Simulation summary

compound & space group & system & experiment & theory & result \\
\hline
PdSe2 & Pbca & neutral Se antisite on the Pd site, 24-atom simulation cell & - & r2SCAN+rVV10 & density of states N(E) averaged over approximately E_F ± 0.4 eV 0.524 states/eV per atom \\
In2GaAlO6 & R3 & Sn substituting for Al, 1 in 4 & - & DFT-PBE & lattice constant a 5.331 Å; unit cell dimension c 14.00 Å; average distance from the dopant site to its 6 nearest neighbors 2.111 Å; ΔV_atom/V_atom 4.042 % \\
TiSnS2Se2 & P3m1 & neutral Se vacancy (next to 3 Ti), 24-atom simulation cell & - & rev-vdW-DF2 & calculated E_gap (HOMO-LUMO) 0.000 eV \\
rhombohedral LaAlO3 & R-3c & (11-20) surface, 5.4 Å film & - & DFT-PBE & electron affinity χ 2.1 eV \\
CaAgP & P-62m & - & volume 19.93 Å³/atom (diffraction) & DFT-PBEsol & cell volume per atom 19 Å^3/atom \\
AlTaO4 (100) & C2/m & 17.4 Å thick & - & DFT-PBEsol & electron affinity χ 3.9 eV \\
BeAlB & - & film with its surfaces parallel to the (110) planes, about 9 Å thick, with magnesium in place of the outermost aluminum & - & DFT-PBEsol & avg. NN distance r_NN 2.092 Å; thickness between the outermost atoms 7.756 Å; nearest-neighbour distance from a substitution site to the rest of the slab 2.328 Å \\
HfZrPtS6 & - & neutral S antisite on the Pt site in a sheet, 36-atom cell, chemical potentials of the pure elements & - & PET-MAD-S 1.6 (machine-learned potential) & defect formation enthalpy ΔH_f 2.2 eV \\